DFT results

Compound; Space group; Case; experimental value; Method; Remark; Result
ordered ReS0.5Se1.5; P3m1; -; -; PBE+D3(BJ); -; N(E) within ~0.2 eV of EF 0.718 states/eV per atom
NbMoS4; -; two-dimensional (2D) nanosheet; -; GGA-PBE; -; N(E) within ~0.2 eV of EF 0.365 states/eV per atom
CuInF4; Cmmm; -; -; r²SCAN; doubtful; "N(E) within ~0.2 eV of EF 0.243 states/eV per atom; spin polarization ratio near the Fermi energy -78.53 %"
hcp Al; P63/mmc; -; "Al (Fm-3m): Young's modulus 70 GPa (thin rod); Al (fcc, Fm-3m): shear modulus 26 GPa"; GGA-PBE; -; "N(E) within ~0.2 eV of EF 0.429 states/eV per atom; average band velocity magnitude at EF 14.70 10⁵ m/s; Hill shear modulus 22.28 GPa; E_VRH 60.98 GPa; C11 122.3 GPa; C12 59.29 GPa"
RuPdSi4; R-3m; -; -; GGA-PBEsol; -; N(E) within ~0.2 eV of EF 0.347 states/eV per atom
α-SnO; P4/nmm; -1.5% biaxial strain in the (001) plane; -; r²SCAN+rVV10; -; "N(E) within ~0.2 eV of EF 0.054 states/eV per atom; E_strained − E_unstrained 4.971 meV/atom; average in-plane stress (tensile positive) -3.089 GPa"
TaSi4C3Ge2; P3m1; at 2 GPa; -; LDA; -; N(E) within ~0.2 eV of EF 0.295 states/eV per atom
HfCrSb2; P-3m1; -; -; r²SCAN; not the ground state; "N(E) within ~0.2 eV of EF 0.571 states/eV per atom; average band velocity magnitude at EF 4.107 10⁵ m/s; spin polarization ratio near the Fermi energy 35.54 %; largest local magnetic moment (spin contribution) 2.975 Bohr magnetons"
γ′-Ni3Al; -; -; ordered moment 0.075 μB (cubic Cu3Au type (L1_2), for Ni, magnetisation); r²SCAN; -; "N(E) within ~0.2 eV of EF 0.543 states/eV per atom; average band velocity magnitude at EF 3.268 10⁵ m/s; spin polarization ratio near the Fermi energy -61.05 %; largest local magnetic moment (spin contribution) 0.373 Bohr magnetons"
SbBN2; P-6m2; -; -; rVV10; -; N(E) within ~0.2 eV of EF 0.420 states/eV per atom
TiMoCo4; F-43m; -; -; SCAN; -; "N(E) within ~0.2 eV of EF 0.712 states/eV per atom; spin polarization ratio near the Fermi energy -6.77 %; largest local magnetic moment (spin contribution) 1.496 Bohr magnetons"
CoPdGeSi; P4mm; -; -; rev-vdW-DF2; -; "N(E) within ~0.2 eV of EF 0.585 states/eV per atom; average band velocity magnitude at EF 3.243 10⁵ m/s"
Sn2VSe6; -; two-dimensional (2D) nanosheet; -; r²SCAN; -; "N(E) within ~0.2 eV of EF 0.369 states/eV per atom; spin polarization ratio near the Fermi energy 72.22 %; largest local magnetic moment (spin contribution) 1.338 Bohr magnetons"
ZrTaNb2N4; R-3m; at 8 GPa; -; PBE+rVV10L; -; N(E) within ~0.2 eV of EF 0.380 states/eV per atom
TiSSe; -; sheet, -1.2% biaxial strain in its plane; -; BLYP; -; "N(E) within ~0.2 eV of EF 0.186 states/eV per atom; E_strained − E_unstrained 2.782 meV/atom; mean in-plane 2D stress (positive = tensile) -1.048 N/m"
SnWTe4; P-6m2; -; -; LDA; -; N(E) within ~0.2 eV of EF 0.384 states/eV per atom